Computed values

BiInWSe5 (space group P-1) | r²SCAN+rVV10 | magnetic moment: 0.0 μ_B/atom
Ni2InAlO5 (space group C2) | r²SCAN+U | largest atomic magnetic moment: 1.71 μ_B | μ_0M: 0.00 T | E(lowest non-FM order) − E(FM): -50 meV per magnetic atom
CsLiMgH₄ (space group I4/mmm) | r2SCAN meta-GGA | formation enthalpy: -0.3 eV/atom
Cr₂Se₂S (space group C2/c) | r²SCAN+rVV10 | density: 5.20 g/cc | energy relative to competing phases: 17 meV/atom | E_coh per atom: 4.09 eV/atom
Mo₃Te₅ (space group R3̄m) | r²SCAN+rVV10 | formation enthalpy: -0.3 eV/atom
CrMo4O15 (space group Cm) | r²SCAN+rVV10 | density: 4.28 g/cc | E_coh per atom: 5.50 eV/atom
Cu₂GeO₄ (space group P4₂/mcm) | r²SCAN+U | calculated minimum direct band gap: 2.08 eV
lanthanum aluminate (space group P1̄) | r²SCANh | volume: 13 Å3/atom [lab value: LaAlO3 (Pm-3m): volume = 11.08 Å³/atom (diffraction)]
La₁₁CoNiSb₁₀Te (space group P1) | r2SCAN meta-GGA | G-modulus: 34 GPa | modulus of elasticity: 85 GPa
Ga₂MoO₅ (space group Pnnm) | r2SCAN meta-GGA | volume: 13 Å3/atom
ReSi₁₈N₃₀H₁₁ (space group P1) | r2SCAN meta-GGA | modulus of elasticity: 194 GPa
In₂Sb₂Te₃ (space group R3̄m), (101̄1)-oriented surface | r²SCAN+rVV10 | work function φ: 5.2 eV
Rb₃OI (space group Pm3̄m) | HSE06 hybrid DFT | calculated band gap E_g: 1.7 eV
CaLa₂ZrSe₆ (space group P2₁/c) | r²SCAN+rVV10 | magnetic moment: 0.0 μ_B/atom
magnesium metasilicate (space group P6₃/mmc) | r2SCAN meta-GGA | magnetic moment: 0.0 μ_B/atom
Nb4Si (space group P4/nbm) | DFT (PBEsol) | volume: 17 Å3/atom
LiBaNbTe₄ (space group I4̄) | r2SCAN meta-GGA | electronic contribution to the dielectric constant from r2SCAN: 7.76
AgMg₂(PO₄)₂ (space group P1̄) | r2SCAN meta-GGA | G-modulus: 46 GPa | modulus of elasticity: 116 GPa
MoBe₃ (space group Pm3̄m) | r2SCAN meta-GGA | magnetic moment: 0.0 μ_B/atom
Ga₂Ge₇ (space group Pmma) | DFT (PBEsol) | density: 5.49 g/cc | density of states at the Fermi level: 0.11 per eV per atom
boron bismuthide (space group P3̄m1) | r²SCAN+rVV10 | density: 8.31 g/cc | energy relative to competing phases: 70 meV/atom | E_coh per atom: 4.35 eV/atom | density of states at the Fermi level: 0.07 per eV per atom
RbCr₃O₈ (space group P3̄), (011̄2)-oriented surface | r2SCAN meta-GGA | E_surf: 0.4 J m⁻²
LaYNiS₅ (space group P2₁/c) | r²SCAN+rVV10 | formation enthalpy: -1.6 eV/atom
TiTa₂N₃ (space group R3̄m) | r2SCAN meta-GGA | bulk modulus K: 337 GPa